Calculated properties

## B₂PAs (space group P4̄m2, tetragonal), +1.5% biaxial strain parallel to (100)
optB86b-vdW results
mean atomic volume: 13.1 Å^3/atom

## L12 NiPt₃
DFT (r2SCAN) results
remark: doubtful: the run may have ended in a false, metastable or unconverged electronic or spin state; without LO-TO splitting
ω_max(Γ): 201 cm^-1

## hafnium zirconium gallium nitride Hf₅ZrGa₃N₃ (space group Cm, monoclinic)
DFT (PBEsol) results
D(E) averaged from about 0.4 eV below to about 0.4 eV above E_F: 0.346 states/eV per atom
isotropic shear modulus μ (Hill approximation): 108.8 GPa
VRH Young's modulus: 267.7 GPa
largest normal-mode wavenumber at the simulation cell's Brillouin-zone center: 559.0 cm^-1
mixing enthalpy with respect to R3m Hf₂GaN and R3m Zr₂GaN: 0.437 meV/atom
Hill-averaged Poisson ratio: 0.230

## strontium diiodide (SrI₂) (space group R3̄m, rhombohedral)
PET-OMAD-S+D3(BJ) (machine-learned potential) results
remark: without LO-TO splitting
ω_max(Γ): 138 cm^-1

## trigonal Se (space group P3121), +3% biaxial strain in the (0001) plane
HSE06+D3(BJ) results
theoretical lowest direct bandgap: 2.111 eV
experimental value: unstrained Se (P3221): smallest direct gap = 1.95 eV (at an unstated temperature)

## La2Zr2O5Te2 (space group I4/mmm)
MACE-MPA-0+D3(BJ) (machine-learned potential) results
remark: doubtful: it relaxed to a cell whose proportions differ from the given one's by over 8%
mean atomic volume: 20.2 Å^3/atom

## tantalum molybdenum carbide Ta₃MoC₄ (space group Pmmm, orthorhombic)
PET-MAD-S 1.6 (machine-learned potential) results
formation energy per atom: -0.53 eV per atom

## LiNbO3-type MgTiO3 (space group R3c)
N12 results
formation energy per atom: -2.89 eV per atom
experimental value: MgTiO3 (geikelite, R-3): formation enthalpy = -1572.8 kJ/mol (298.15 K)

## CuCNTe (space group R3m)
DFT (PBEsol) results
mean atomic volume: 22.8 Å^3/atom

## hafnium(IV) oxide (HfO₂) (space group Pmn2₁, orthorhombic), +2.25% shear, axes [100] and [010]
DFT (r2SCAN) results
theoretical lowest direct bandgap: 4.617 eV
experimental value: unstrained HfO2 (phase not stated): smallest direct gap = 5.9 eV

## La2MnFeO6 (space group R-3)
DFT (r2SCAN) results
net magnetization: 0.70 μB per atom

## BeCd₂S₂Te (space group I4̄m2, tetragonal)
DFT (r2SCAN) results
remark: without LO-TO splitting
ω_max(Γ): 474 cm^-1

## zinc orthogermanate (Zn₂GeO₄) (space group I4̄2m, tetragonal)
DFT (PBEsol) results
mean atomic volume: 13.1 Å^3/atom
experimental value: Zn2GeO4 (R-3): volume = 13.41 Å³/atom (diffraction)

## Nb-Ru-Ir-Mo compound NbRuIrMo (space group Pmmm, orthorhombic)
LAK results
D(E) averaged from about 0.2 eV below to about 0.2 eV above E_F: 0.966 states/eV per atom
average electron speed at the Fermi level: 5.439 10⁵ m/s

## Co-Ni-Ag compound CoNi₂Ag (space group R3̄m, rhombohedral)
r2SCAN+rVV10 results
D(E) averaged from about 0.2 eV below to about 0.2 eV above E_F: 0.979 states/eV per atom
average electron speed at the Fermi level: 3.689 10⁵ m/s
spin polarization near E_F: -71.02 %
max. atomic spin moment m_s: 2.045 μB

## dinickel boride (Ni₂B) (space group I4/mcm, tetragonal), under uniaxial strain of +2.4% in the [001] direction, other dimensions fixed
AM05 results
D(E) averaged from about 0.2 eV below to about 0.2 eV above E_F: 0.607 states/eV per atom